{"formula": "Cs₂BaSrTe₂F₂", "sg": "P4mm, No. 99", "xc": "vdW-DF3-opt2", "volume [Å³ per atom]": 32}
{"formula": "Hf₂InB₂", "sg": "Cmmm, No. 65", "xc": "PET-MAD-S 1.6 (machine-learned potential)", "remark": "doubtful: it relaxed to a cell whose proportions differ from the given one's by over 8%", "volume [Å³ per atom]": 15}
{"formula": "Y₃UBi₄", "sg": "Pm3̄m, No. 221", "xc": "LDA", "volume [Å³ per atom]": 29}
{"formula": "Y₂Fe₃RuAs₂P₂", "sg": "C2, No. 5", "xc": "r2SCAN", "volume [Å³ per atom]": 15}
{"formula": "Ba₃IrO₆", "sg": "C2/m, No. 12", "xc": "HSE06", "volume [Å³ per atom]": 17}
{"formula": "ZrTiGe", "sg": "I4/mmm", "xc": "PBEsol", "volume [Å³ per atom]": 18}
{"formula": "Na₄SiCN₄", "sg": "C2/m, No. 12", "xc": "HSE12s", "volume [Å³ per atom]": 14}
{"formula": "rubidium trichlorostannate", "sg": "P2₁/m, No. 11", "xc": "HSE06", "volume [Å³ per atom]": 35}
{"formula": "Sr2BiSbO6", "sg": "R3", "xc": "HSE06", "volume [Å³ per atom]": 16}
{"formula": "NbV₆Mo₂", "sg": "C2/m, No. 12", "xc": "PET-MAD-S 1.6 (machine-learned potential)", "volume [Å³ per atom]": 15}
{"formula": "MnFeSi", "sg": "P6̄2m, No. 189", "xc": "PET-OMat-S (machine-learned potential)", "volume [Å³ per atom]": 12}
{"formula": "BaSrRh₆Zn₄", "sg": "P6/mmm, No. 191", "xc": "PBEsol", "volume [Å³ per atom]": 17}
{"formula": "NbNi₂", "sg": "I4/mmm, No. 139", "xc": "PBEsol", "volume [Å³ per atom]": 13}
{"formula": "diiron silicide", "sg": "P6̄2m, No. 189", "xc": "PBEsol", "volume [Å³ per atom]": 11}
{"formula": "La₂PtPdAsP", "sg": "Cm, No. 8", "xc": "PBEsol", "volume [Å³ per atom]": 21}
{"formula": "silicon(IV) oxide", "sg": "I4₁/amd, No. 141", "xc": "PBEsol", "volume [Å³ per atom]": 9, "measured": "SiO2 (P3221): volume 12.54 Å³/atom (diffraction)"}
{"formula": "Au₂N₄TeSe", "sg": "P1, No. 1", "xc": "PET-OMat-S+D3(BJ) (machine-learned potential)", "remark": "doubtful: it relaxed to a cell whose proportions differ from the given one's by over 8%", "volume [Å³ per atom]": 25}
{"formula": "AgCuSn", "sg": "F4̄3m, No. 216", "xc": "PET-MAD-S 1.6 (machine-learned potential)", "volume [Å³ per atom]": 19}
{"formula": "CsHSe", "sg": "P21/m", "xc": "PBEsol", "volume [Å³ per atom]": 32}
{"formula": "Mg4Zn2S4TeSe", "sg": "Cm", "xc": "r2SCAN", "volume [Å³ per atom]": 24}
{"formula": "TiMnS₄", "sg": "C2/m, No. 12", "xc": "r2SCAN+rVV10", "volume [Å³ per atom]": 19}
{"formula": "Rb₂SnBr₅Cl", "sg": "I4mm, No. 107", "xc": "PET-OMat-S+D3(BJ) (machine-learned potential)", "volume [Å³ per atom]": 33}
{"formula": "CdZnSi₂As₄", "sg": "I4̄, No. 82", "xc": "sX-LDA", "volume [Å³ per atom]": 22}
{"formula": "In3AlSb3As", "sg": "Pm", "xc": "MS-PBEl", "volume [Å³ per atom]": 32}